Crystal & Space group & Case & Functional & Remark & Result & measured \\
\hline
pseudo-hollandite TlCr5Se8 & - & - & B3LYP & - & calculated minimum vertical gap between the valence and conduction bands 1.48 eV & - \\
rhombohedral NaLuS2 & #166 & - & BLYP & - & E_f -1.92 eV/atom & - \\
monoclinic Ba3Sr2Ti5O15 & #12 & - & B3LYP & - & cell volume per atom 12.6 Å³ per atom & - \\
orthorhombic BaTi4O9 & #59 & - & B3LYP & - & lattice parameter a 3.794 Å; b 14.686 Å; lattice constant c 6.384 Å & a = 3.797, b = 14.532, c = 6.294 Å (X-ray powder diffraction, on the paper's own axes) \\
monoclinic KSb5S8 & #7 & - & vdW-DF3-opt2 & - & E_f -0.45 eV/atom & - \\
zinc-blende CuCl & F-43m & on the r2SCAN+rVV10 structure & r2SCAN & of the electrons alone, at long wavelengths & refractive index 2.13; birefringence Δn 0.000 & refractive index = 1.933 (zincblende, single crystal, at 671 nm) \\
SrBi2Nb2O9 & Cmc21 & - & PBE+D3 & the highest of several in any direction & ωLO(Γ) 861 cm^-1 & - \\
pyrite-type OsSe2 & - & - & BEEF-vdW & - & lattice parameter a 6.045 Å & a = 5.946 Å (experimental value quoted from Stassen and Heyding 1968) \\
MnP-type CoP & - & - & vdW-DF2 & - & G (polycrystalline average) 77.1 GPa; isotropic Young's modulus 193 GPa; aggregate Poisson's ratio 0.252; C11 253 GPa; C12 79.0 GPa; C13 80.6 GPa & - \\
cubic RbBH4 & #216 & - & vdW-DF2 & - & E_f -0.49 eV/atom & RbBH4 (Fm-3m): formation enthalpy = -246 kJ/mol, or -0.425 eV/atom (298 K) \\
cubic Rh & #225 & - & rev-vdW-DF2 & - & G (polycrystalline average) 160 GPa; isotropic Young's modulus 402 GPa; aggregate Poisson's ratio 0.256; C11 434 GPa; C12 194 GPa; C13 194 GPa & shear modulus = 147 GPa (fcc), Young's modulus = 386 GPa (293 K, 99% purity), Poisson's ratio = 0.26 (polycrystal, 295 K), C11 = 413 GPa (fcc, 300 K), C12 = 193.5 GPa (single crystal, 300 K) \\
zinc-blende CdTe & F-43m & - & PBE+D3 & - & lattice parameter a 6.517 Å & a = 6.46 Å (diamond-like) \\
δ-TaN & #225 & - & MACE-MPA-0 (a learned potential that was trained on PBE), at its own relaxed structure and not DFT's & - & cell volume per atom 11.0 Å³ per atom & TaN (P6/mmm): volume = 11.31 Å³/atom (diffraction) \\
parawollastonite-type CdSiO3 & - & - & rev-vdW-DF2 & - & E_f -2.23 eV/atom & formation enthalpy = -1189 kJ/mol (monoclinic, 298 K) \\
brucite Mg(OH)2 & P-3m1 & - & PBE & - & lattice parameter a 3.192 Å; lattice constant c 4.831 Å & a = 3.148, c = 4.769 Å (brucite) \\
rock-salt BaS & #225 & - & SCAN & - & C33 101 GPa; C44 18.8 GPa; C66 18.8 GPa & - \\